DFT results

Within HSE06+D3(BJ), H$_3$Sb (space group Ama2) is found to have a mean atomic volume of 16.4 Å³ per atom.

Bi$_2$SSc$_4$Se (space group I-4m2) was studied in DFT-PBEsol, where its average DOS within approximately ±0.2 eV of the Fermi level equals 0.504 states/eV per atom.

Within DFT-PBEsol, KRhS$_2$ (space group R3m) is found to have a harmonic average of the effective mass of holes over crystal directions of 1.352 m0, a Hill shear modulus of 36.44 GPa, a Young's modulus (Voigt–Reuss–Hill average) of 93.44 GPa, a C11 of 143.2 GPa and a C12 of 55.54 GPa.

HfSe2 (space group Pca21) was studied in MACE-MPA-0+D3(BJ) (machine-learned potential), where its ΔH$_f$ equals -1.19 eV per atom.

AlFeSn (space group I4mm) (ε$_{biax}$ = +2.25% in the (001) plane) was studied in PBEsol+DMFT, where its largest paramagnetic-state d-shell local moment at long times equals 0.926 μ_B, its largest instantaneous d-shell magnetic moment equals 1.856 μ_B and its ratio of the quasiparticle effective mass to the band mass equals 2.999.

HfTiNbSn (space group P4mm) was studied in DFT-HSE06, where its average DOS within approximately ±0.2 eV of the Fermi level equals 0.453 states/eV per atom and its mean magnitude of the group velocity on the Fermi surface equals 5.083 10⁵ m/s.

C$_2$H$_{12}$Ga$_2$N$_2$ (space group P2$_1$/c) (+0.75% shear, axes [001] and [010]) was studied in rMS-RPBEl (remark: doubtful), where its harmonic average of the effective mass of holes over crystal directions equals 4.509 m0.

Within r2SCAN+SOC, tetragonal scheelite BiO$_4$V (space group I4$_1$/a) (biaxially strained by +1.6% in the (001) plane, cell otherwise fixed) is found to have a harmonic average of the effective mass of holes over crystal directions of 1.180 m0, a strain energy of 6.485 meV atom⁻¹ and a direction-averaged in-plane stress σ$_{ip}$ (positive for tension) of 4.897 GPa.

In experiments on CCdFKO3 (P-6m2) at ambient pressure, the optical gap is 5.46 eV (powder, UV-vis diffuse reflectance). Within DFT-PBEsol, CCdFKO$_3$ (space group P-6m2) (pressurized to 6 GPa) is found to have a computed E$_{gap}$ of 2.24 eV.

CdZrN2 (space group I41/amd) was studied in DFT-PBEsol, where its Hill shear modulus equals 84.29 GPa, its Young's modulus (Voigt–Reuss–Hill average) equals 219.1 GPa, its C12 equals 168.3 GPa, its C13 equals 134.8 GPa and its C33 equals 189.6 GPa.

Within DFT-HSE06, GaB4As3PSb (space group P1) (at 12 GPa) is found to have a mean atomic volume of 14.3 Å³ per atom.

Within PET-MAD-S 1.6 (machine-learned potential), BaFGe (space group R-3m) is found to have a softest optical mode frequency at q = 0 (negative if unstable) of 79.30 1/cm.

BPt (space group I4/mmm) (+1.8% shear, axes [110] and [001]) was studied in DFT-r2SCAN, where its computed E$_{gap}$ equals 0.00 eV.

BaO$_3$Ru (space group P2$_1$/m) (lattice parameters set to SrRuO$_3$ values) was studied in DFT-HSE06, where its avg. NN distance r$_{NN}$ equals 2.019 Å and its mean distance d$_{avg}$ of the 8 nearest atoms from the Ba site equals 2.600 Å.

Within DFT (LDA), CuFe (space group P4/mmm) is found to have a mean atomic volume of 10.8 Å³ per atom.

Within DFT-PBEsol, GeO$_2$S$_2$Sr$_2$ (space group C2/m) is found to have a Debye characteristic temperature from elastic data of 363.5 K.

Within DFT-PBEsol, Hg$_3$MgS$_4$ (space group P-43m) (remark: without LO-TO splitting) is found to have a highest Γ-point phonon frequency of 327 1/cm.

Within DFT-r2SCAN, CuGa$_4$Ru$_3$ (space group R-3m) is found to have a ΔH$_f$ of -0.30 eV per atom.

Within PET-OMAD-S (machine-learned potential), HfLu$_3$N$_4$ (space group Cmmm) (remark: without LO-TO splitting) is found to have a highest Γ-point phonon frequency of 615 1/cm.

Within LDA+SOC, As$_2$SSe$_2$ (space group C2/m) (pressurized to 2 GPa) is found to have a harmonic average of the effective mass of holes over crystal directions of 0.376 m0.

alpha-C$_3$Mg$_2$ was studied in DFT-r2SCAN (remark: doubtful), where its harmonic average of the effective mass of holes over crystal directions equals 1.248 m0.

Within DFT-PBEsol, In$_2$O$_4$Yb (space group C2/m) is found to have a mean atomic volume of 14.4 Å³ per atom.

Within MACE-MPA-0 (machine-learned potential), Cd$_4$S$_5$Sn (space group R-3m) is found to have a ΔH$_f$ of -0.49 eV per atom.

Within DFT-r2SCAN, AsGeLu$_4$Se$_2$ (space group P2/m) is found to have a ΔH$_f$ of -1.68 eV per atom.

Within MACE-MPA-0 (machine-learned potential), Cd$_4$MgS$_8$Zn$_3$ (space group P3m1) is found to have a ΔH$_f$ of -0.78 eV per atom.

Fe$_3$NiZr$_2$ (space group R-3m) was studied in EAM (force field) (remark: not the ground state), where its C44 equals 92.65 GPa, its Voigt-Reuss-Hill Poisson ratio ν$_{VRH}$ equals 0.292, its polycrystalline longitudinal sound velocity equals 6.145 km s⁻¹, its polycrystalline transverse sound velocity equals 3.330 km s⁻¹ and its Debye characteristic temperature from elastic data equals 463.1 K.

Within SevenNet-l3i5 (machine-learned potential), AgBa$_2$CuF$_2$Te$_2$ (space group P-4m2) is found to have a softest optical mode frequency at q = 0 (negative if unstable) of -44.50 1/cm.

Within DFT-r2SCAN, LaP$_2$Pt$_2$Sr (space group P-3m1) (ε$_{biax}$ = -2% in the (0001) plane) is found to have a mean atomic volume of 21.1 Å³ per atom.

Ta3TiO8 (space group I-42m) was studied in DFT-HSE06, where its highest spin moment of any atom equals 0.879 μ_B.

Hf4ZrS6Se4 (space group P3m1) (at 0.5 GPa) was studied in B1WC, where its computed E$_g$ (direct) equals 2.128 eV.

Within DFT-PBEsol, Co$_3$Cu$_2$Ni (space group C2/m) is found to have a computed E$_{gap}$ of 0.00 eV.

FePPd (space group P4/nmm) was studied in PET-OMat-S (machine-learned potential), where its bulk modulus equals 175 GPa.